With DFT (r2SCAN), we obtain for B2 HgLa (spin-restricted) a D_calc of 9.52 g/cm3, an E_coh of 2.77 eV/atom and a Fermi-level density of states of 1.59 per eV per atom. With r²SCAN+U, we obtain for triclinic Cr3Ga2O8 (P1, #1) an E_form of -2.18 eV/atom. Calculations on HfP2S2 (P-3m1) with r²SCAN+rVV10 yield a D_calc of 4.67 g/cm3, a ΔE vs. competing phases of 83 meV atom⁻¹ and an E_coh of 4.99 eV/atom. With scattering in proportion to the density of states in r²SCAN with spin-orbit coupling, we obtain for Rb2NiP2 (Cmcm) (temperature: 300, doping: 20) a thermopower at room temperature for electron doping of 10²⁰ cm⁻³ in the DOS scattering model of -189 μV K⁻¹ and a thermopower at p = 10²⁰ cm⁻³ and T = 300 K with a scattering rate proportional to the density of states of 296 μV K⁻¹. With r²SCAN+U, we obtain for monoclinic V4LiO8 (C2/m, #12) a D_calc of 4.00 g/cm3, a ΔE vs. competing phases of 55 meV atom⁻¹ and a Fermi-level density of states of 0.09 per eV per atom. Calculations on Cd2OS (Pmc21) with hybrid DFT (HSE06) yield a net spin moment of 0.00 Bohr magnetons per atom. Calculations on hexagonal GdN3H6 (P6_3/m, #176) with r²SCAN+rVV10 yield an E_form of -0.59 eV/atom. Calculations on orthorhombic LuAP (Imma, #74) with DFT (r2SCAN) yield a calculated VBM–CBM gap of 5.18 eV. Calculations on monoclinic Au3LiAs2 (Cm, #8) (spin-restricted) with DFT (r2SCAN) yield a D_calc of 8.94 g/cm3 and an E_coh of 3.07 eV/atom. With DFT-PBE, we obtain for Na2ZnH4 (I-42d) an E_form of -0.15 eV/atom. Calculations on orthorhombic Ir3Cr3SiP2 (Amm2, #38) with DFT-PBE yield a D_calc of 11.03 g/cm3, an E_coh of 5.57 eV/atom and a Fermi-level density of states of 0.40 per eV per atom. In experiments on GaO(OH) (Pnma), the formation enthalpy is -705.1 kJ/mol, or -1.827 eV/atom (powder, from solubility measurements and heat-capacity entropy). Calculations on β-gallium oxyhydroxide (Pmn2_1, #31) with r²SCAN+U yield an E_form of -1.78 eV/atom. Calculations on monoclinic Mn2SiO5 (C2/c, #15) with r²SCAN+U yield a D_calc of 4.34 g/cm3. With hybrid DFT (HSE06), we obtain for YTeCl (P4/nmm) a calculated minimum direct energy gap of 1.20 eV. Calculations on spinel cobalt rhodite with DFT (r2SCAN) yield a net spin moment of 0.00 Bohr magnetons per atom. With DD-r²SCANH with spin-orbit coupling, we obtain for monoclinic ZrCu2BaSe4 (C2/m, #12) a smallest vertical gap relative to the band gap Eg, both from DD-r2SCANH of 0.00 eV. With HSEsol, we obtain for cubic TiIn2Br6 (Fm-3m, #225) a calculated VBM–CBM gap of 2.05 eV. With DFT (r2SCAN), we obtain for orthorhombic Gd2KCl4F3 (Cmmm, #65) a net spin moment of 1.40 Bohr magnetons per atom. Calculations on CoVO4 (Cmcm) with DFT (r2SCAN) yield an E_form of -1.98 eV/atom. With DFT-PBE, we obtain for orthorhombic CoVAs (Pnma, #62) a D_calc of 7.93 g/cm3, a ΔE vs. competing phases of -52 meV atom⁻¹, an E_coh of 4.88 eV/atom and a Fermi-level density of states of 0.32 per eV per atom. Calculations on CsTaSe3 (P63mc) with HSEsol yield a volume of 30.1 Å3/atom. Calculations on rhombohedral tungsten(III) chloride (R-3, #148) with r²SCAN+U+rVV10 yield a D_calc of 5.03 g/cm3. With DFT-PBE, we obtain for cubic CrLiGe (F-43m, #216) an E_form of 0.12 eV/atom. Calculations on orthorhombic SnNiY (Pnma, #62) with DFT (r2SCAN) yield a K0 of 97 GPa.